{"formula": "CdI2-type magnesium dibromide", "sg": "P-3m1, trigonal", "case": "nanosheet, 2-layer", "xc": "HSE06@PBE", "ionisation energy [eV]": 8.12}
{"formula": "bromargyrite (silver monobromide)", "case": "(0 0 1) surface, slab thickness = 14.6 Å", "observed": "AgBr (Fm-3m): ionisation energy = 6 eV (p-type)", "xc": "DFT-r2SCAN", "ionisation energy [eV]": 5.65}
{"formula": "TiO2", "sg": "Pnma", "case": "(010) surface, 7.5 Å film", "observed": "TiO2 (anatase, I41/amd): ionisation energy = 7.3 eV (valence band maximum relative to vacuum)", "xc": "DFT-PBEsol", "ionisation energy [eV]": 7.76}
{"formula": "Sc2PCl2I", "case": "sheet", "xc": "DFT-PBEsol", "ionisation energy [eV]": 4.70}
{"formula": "ordered Mg0.5Zn0.5O(0 1 0) surface", "sg": "Pmc2_1, orthorhombic", "case": "slab thickness = 11.4 Å", "xc": "HSE06@PBE", "ionisation energy [eV]": 7.78}
{"formula": "AlGa2NAs2(1 0 0) surface", "sg": "I-4m2, tetragonal", "case": "slab thickness = 3.7 Å", "xc": "MS2", "ionisation energy [eV]": 4.98}
{"formula": "AlIn2P3(11-20) surface", "sg": "P3m1, trigonal", "case": "slab thickness = 6.1 Å", "xc": "HSE06@PBE", "ionisation energy [eV]": 5.83}
{"formula": "Rb4HCl3(1 1 0) surface", "sg": "P4/mmm, tetragonal", "case": "slab thickness = 16.2 Å", "xc": "DFT-PBEsol", "ionisation energy [eV]": 3.91}
{"formula": "NaNdS2", "sg": "R-3m", "case": "(11-20) surface, 4.1 Å film", "xc": "DFT-r2SCAN", "ionisation energy [eV]": 5.22}
{"formula": "wurtzite InAs", "sg": "P63mc", "case": "(11-20) surface, 10.7 Å film", "observed": "InAs (F-43m): ionisation energy = 5.3 eV (photoemission threshold)", "xc": "PBEsol+D3(BJ)", "ionisation energy [eV]": 5.03}
{"formula": "GePtS2Se2", "sg": "P2/m, monoclinic", "case": "nanosheet, 2-layer", "xc": "r2SCAN+rVV10", "ionisation energy [eV]": 6.00}
{"formula": "BiSbSe3", "case": "nanosheet", "xc": "DFT-HSE06", "ionisation energy [eV]": 5.88}
{"formula": "PbS", "case": "sheet", "xc": "DFT-PBE", "ionisation energy [eV]": 4.49}
{"formula": "ordered Mg0.5Zn0.5Te(11-20) surface", "sg": "P3m1, trigonal", "case": "slab thickness = 8.8 Å", "xc": "HSE06@PBE", "ionisation energy [eV]": 6.08}
{"formula": "3R-moly disulfide", "sg": "R3m, rhombohedral", "case": "nanosheet, 2-layer", "observed": "MoS2 (2H monolayer, P63/mmc): ionisation energy = 6.02 eV (monolayer, UPS)", "xc": "PBE+D3(BJ)", "remark": "doubtful", "ionisation energy [eV]": 5.32}
{"formula": "6R-plumbous iodide", "case": "nanosheet, 4-layer", "xc": "PBE+D3(BJ)", "ionisation energy [eV]": 6.12}
{"formula": "tetragonal SiS2", "sg": "I-42d", "case": "(110) surface, 5.7 Å film", "xc": "DFT-PBEsol", "ionisation energy [eV]": 6.32}
{"formula": "ordered MgS0.25Se0.75(11-20) surface", "sg": "R3m, rhombohedral", "case": "slab thickness = 10.3 Å", "xc": "DFT (LDA)", "ionisation energy [eV]": 6.36}
{"formula": "ordered AlTe0.5Se0.5", "case": "As-on-Se substitution in a sheet, 1 out of 9", "xc": "PBE0@PBE", "remark": "doubtful", "ionisation energy [eV]": 5.94}
{"formula": "orthorhombic tridymite (silicon(IV) oxide)", "sg": "C222_1, orthorhombic", "case": "(1 1 0) surface, slab thickness = 13.2 Å", "observed": "SiO2 (amorphous): ionisation energy = 9.4 eV", "xc": "DFT (LDA)", "ionisation energy [eV]": 6.84}
{"formula": "CdZn2S3", "sg": "I-4m2", "case": "(100) surface, 5.9 Å film", "xc": "PBEsol+D3(BJ)", "ionisation energy [eV]": 5.94}
{"formula": "GaAlSb2", "sg": "R3m", "case": "(11-20) surface, 4.4 Å film", "xc": "DFT-PBE", "ionisation energy [eV]": 4.99}
{"formula": "pyrite-type zinc diselenide(1 1 0) surface", "case": "slab thickness = 6.7 Å", "xc": "WC", "ionisation energy [eV]": 5.02}
{"formula": "GeSi2N4(0 1 0) surface", "sg": "P2_1/m, monoclinic", "case": "slab thickness = 4.4 Å", "xc": "DFT-PBEsol", "ionisation energy [eV]": 5.98}